Simulation summary

[HSE06 hybrid DFT] rhombohedral Mg2AlTaO6 (space group R3): calculated minimum direct band gap = 6.42 eV, calculated density = 5.84 g/cm^3, energy relative to competing phases = 49 meV per atom
[HSE06 hybrid DFT] chalcopyrite magnesium silicon arsenide: calculated minimum direct band gap = 1.78 eV, calculated band gap including spin-orbit coupling = 1.73 eV [observed: band gap 1.83 eV]
[HSE06 hybrid DFT] orthorhombic MgSnO2F2 (space group Pmma): calculated minimum direct band gap = 3.97 eV
[HSE06 hybrid DFT] tetragonal GeSiO4 (space group I-4): calculated minimum direct band gap = 6.81 eV, calculated band gap including spin-orbit coupling = 6.77 eV, calculated density = 2.89 g/cm^3, energy relative to competing phases = 15 meV per atom
[HSE06 hybrid DFT] tetragonal Be2SeS (space group I-42d): calculated minimum direct band gap = 3.68 eV
[HSE06 hybrid DFT] orthorhombic LuAgMg4S6 (space group Fddd): calculated minimum direct band gap = 3.41 eV
[r2SCAN meta-GGA] bixbyite aluminum(III) oxide: calculated minimum direct band gap = 6.34 eV [observed: Al2O3 (R-3c): band gap 8.8 eV]
[HSE06 hybrid DFT] perovskite barium hafnium sulfide: calculated minimum direct band gap = 2.03 eV